Calculated properties

Task: estimate the SevenNet-l3i5 (machine-learned potential) result for ScMn2P2 [I4/mmm, #139] (remark: doubtful: it relaxed to a cell whose proportions differ from the given one's by over 8%).
Answer: ΔEf -0.98 eV/atom

Task: estimate the MS-B86bl result for BaCaF2 [R-3m, #166].
Answer: ΔEf -2.80 eV/atom

Task: estimate the SevenNet-0 (machine-learned potential) result for Zn2Mg3S4Se [R3m, #160].
Answer: ΔEf -1.12 eV/atom

Task: estimate the r2SCAN result for Ba3ZnAlSn2 [Imm2, #44].
Answer: ΔEf -0.62 eV/atom

Q: What does LDA give for Pb2GeS4 [P2_1/m, #11] (remark: doubtful: it includes the strain energy of another functional's geometry)?
A: The ΔEf is -0.53 eV/atom.

Q: What does mBEEF give for Y4GaAlN6 [C2/m] (remark: doubtful: it includes the strain energy of another functional's geometry)?
A: The ΔEf is -1.33 eV/atom.

Task: estimate the PBEsol result for TaVPt8 [Cmmm, #65].
Answer: ΔEf -0.35 eV/atom

Task: estimate the r2SCAN result for La2ScAlO6 [C2/m, #12].
Answer: ΔEf -3.71 eV/atom

Q: What does LAK give for InCuGa2O4 [P-6m2, #187] (remark: doubtful: it includes the strain energy of another functional's geometry)?
A: The ΔEf is -1.69 eV/atom.

Q: What does PET-MAD-S 1.6 (machine-learned potential) give for Ta5Ag3 [Cmm2, #35]?
A: The ΔEf is 0.16 eV/atom.

Q: What does PBEsol give for SrInAlSe4 [P4/nbm, #125]?
A: The ΔEf is -1.12 eV/atom.

Task: estimate the r2SCAN result for V3Si2C2N3 [R3m, #160] (remark: doubtful).
Answer: ΔEf -0.60 eV/atom

Task: estimate the SevenNet-l3i5 (machine-learned potential) result for ScNi4Co [F-43m, #216].
Answer: ΔEf -0.26 eV/atom

Task: estimate the PBEsol result for CuAl2S3I [Cm, #8].
Answer: ΔEf -0.86 eV/atom

Q: What does HSE06 give for Nb2BiN6 [C2/m] (remark: doubtful: it includes the strain energy of another functional's geometry)?
A: The ΔEf is 0.70 eV/atom.

Task: estimate the PBEsol+D3(BJ) result for LaBr3 (lanthanum bromide) [P6_3/mmc, #194].
Answer: ΔEf -2.25 eV/atom
In the lab, LaBr3 (P63/m) shows a formation enthalpy of -907.2 kJ/mol, or -2.351 eV/atom.

Task: estimate the LDA result for B2 MgLa [Pm-3m, #221].
Answer: ΔEf -0.08 eV/atom
Experimentally, MgLa (Pm-3m) has a formation enthalpy of -4.3 kcal/mol (298 K).

Task: estimate the optPBE-vdW result for Ag4HgGe2S7 [Cc] (remark: doubtful: it includes the strain energy of another functional's geometry).
Answer: ΔEf -0.29 eV/atom

Task: estimate the r2SCAN+SOC result for ZrIr6Al [P4/mmm, #123].
Answer: ΔEf -0.58 eV/atom

Task: estimate the rMS-RPBEl result for cubic BaMoO3.
Answer: ΔEf -2.21 eV/atom
Measurements on it find a formation enthalpy of -1228 kJ/mol (cubic perovskite, powder, 298.15 K, oxygen bomb calorimetry).

Task: estimate the HSE06 result for CdZn7S8 [P3m1, #156].
Answer: ΔEf -0.90 eV/atom

Q: What does LDA give for HfS2 (hafnium disulfide) [R-3m, #166] (remark: doubtful: it includes the strain energy of another functional's geometry)?
A: The ΔEf is -1.86 eV/atom.

Q: What does MACE-MPA-0 (machine-learned potential) give for V3N [P-6m2, #187]?
A: The ΔEf is -0.46 eV/atom.

Q: What does r2SCAN give for Cu2CdSiTe4 [Aem2, #39]?
A: The ΔEf is -0.15 eV/atom.